Computed values

| formula | symmetry | case | method | remark | result | measured |
|---|---|---|---|---|---|---|
| AuB₃O₆ | No. 5 | - | DFT (PBE) | - | density of electronic states g(E) within roughly 0.2 eV on either side of the Fermi level 0.161 states/eV per atom; G_VRH 28.03 GPa; Young's modulus (Voigt–Reuss–Hill average) 76.05 GPa | - |
| CoAl | P63/mmc | spins ferromagnetic | DFT (r2SCAN) | - | density of electronic states g(E) within roughly 0.4 eV on either side of the Fermi level 0.662 states/eV per atom; degree of spin polarisation around EF -54.33 %; largest on-site spin moment 0.970 μB | - |
| Bi2Te3 | R-3m | +1% biaxial strain in the (0001) plane | PBE+D3(BJ) | - | a 4.427 Å; c 29.82 Å; ρ 7.883 g/cm^3; avg. NN distance rNN 3.111 Å; minimum first-shell coordination distance d_min of Te 3.078 Å; longest Te–neighbour distance in the first coordination sphere 3.245 Å | unstrained Bi2Te3 (R-3m): a = 4.382 Å (powder XRD); unstrained Bi2Te3 (rhombohedral, R-3m): density = 7.7 g/cm³ (293 K) |
| Hf₃SnS₈ | No. 164 | ε_biax = +1% in the (0001) plane | PBE+D3(BJ) | - | cell volume per atom 22 A^3/atom | - |
| Pb₂SnTiO₆ | No. 99 | -3% uniaxial deformation along [100] | DFT (PBEsol) | - | c 4.270 Å; ρ 8.579 g/cm^3; avg. NN distance rNN 2.040 Å; minimum first-shell coordination distance d_min of O 1.759 Å; longest O–neighbour distance in the first coordination sphere 2.246 Å; mean lateral strain ε_lat 1.279 % | - |
| β-sodium disulfide | - | ε_biax = +2% in the (0001) plane | GW (G₀W₀@PBEsol) | - | theoretical min. direct gap 2.911 eV | - |
| linnaeite (tricobalt tetrasulfide) | - | +0.8% uniaxial deformation along [001] | DFT (PBE) | - | theoretical electronic band gap 0.0 eV | - |
| magnesite (magnesium carbonate) | - | - | r²SCAN+D3(BJ)-ATM | without LO-TO splitting | highest phonon wavenumber at q = 0 (without LO–TO splitting) 1462 cm-1 | highest zone-centre phonon = 1446 cm⁻¹ (single crystal, Raman) |
| CoAuSe₄ | No. 14 | ε_biax = -2% in the (001) plane | PET-MAD-S 1.6 (machine-learned potential) | - | elastic strain energy 7.445 meV atom⁻¹; half-trace of the in-plane stress tensor (compression negative) -3.094 GPa | - |
| ordered Sn₀.₂₅Si₀.₂₅Ge₀.₅ | No. 160 | ε_biax = -0.8% in the (0001) plane | MACE-MPA-0 (machine-learned potential) | - | cell volume per atom 25 A^3/atom | - |
| NiAs-type PtSb | - | ε_biax = -2% in the (112̄0) plane | DFT (PBE) | - | density of electronic states g(E) within roughly 0.2 eV on either side of the Fermi level 0.445 states/eV per atom; elastic strain energy 9.792 meV atom⁻¹; half-trace of the in-plane stress tensor (compression negative) -3.768 GPa | - |
| ordered In₀.₅Ga₀.₅As₀.₇₅P₀.₂₅ | No. 156 | ε_biax = +1% in the (101̄0) plane | GFN1-xTB (tight binding) | - | cell volume per atom 25 A^3/atom | - |